Computed values

Al1 K1 La8 O40 Ta8 Ti3 [#2]; r2SCAN; volume 15.3 Å³/atom
SmYGe2 [Cmcm]; r2SCAN; volume 23.5 Å³/atom
HfZr2TiSi6Se2 [Pmma]; r2SCAN; volume 17.0 Å³/atom
As1 Fe1 O4 [#62]; r2SCAN+U; volume 12.4 Å³/atom [measured: As1 Fe1 O4 (P21/c): volume 12.36 Å³/atom (diffraction)]
LiAs4S6I [P-31m]; HSE06+D3; volume 24.0 Å³/atom
O13 Sb2 Sn3 Zn2 [#2]; r2SCAN; volume 11.7 Å³/atom
Rh2 Sn1 Te1 [#11]; r2SCAN+rVV10; volume 18.6 Å³/atom
Cs2 Cu2 Ge1 O6 Ti1 [#13]; r2SCAN+rVV10; volume 17.9 Å³/atom
Be1 N2 Th1 [#11]; SCAN; volume 12.6 Å³/atom
Cu1 Pd1 Y3 [#146]; revTPSS; volume 23.8 Å³/atom
Al1 Co1 Y1 [#62]; PBEsol; volume 17.2 Å³/atom
Cs4 Mg1 O8 Rb2 Te1 V2 [#164]; r2SCAN; volume 26.4 Å³/atom
O12 V5 [#5]; r2SCAN+U; volume 11.4 Å³/atom
Na1 Si4 Y3 [#59]; r2SCAN; volume 22.1 Å³/atom
Ni1 Te3 [#164]; r2SCAN+rVV10; volume 24.7 Å³/atom
K2 Te3 Y1 [#10]; r2SCAN; volume 38.5 Å³/atom
K1 Li1 O1 [#64]; HSE06; volume 14.8 Å³/atom
B2 In1 Ti2 [#187]; r2SCAN; volume 12.9 Å³/atom
In1 S8 Ta4 [#160]; r2SCAN; volume 20.1 Å³/atom
As6 Mg3 Ni20 [#225]; r2SCAN; volume 12.6 Å³/atom
CuBe2GaSe4 [I-4]; r2SCAN; volume 19.3 Å³/atom
Li1 Mg3 Pd8 Sn4 [#221]; r2SCAN; volume 16.4 Å³/atom
Ag3 Ga1 Zn2 [#11]; r2SCAN; volume 16.0 Å³/atom
Be1 Cu2 Ge1 S4 [#121]; r2SCAN; volume 17.1 Å³/atom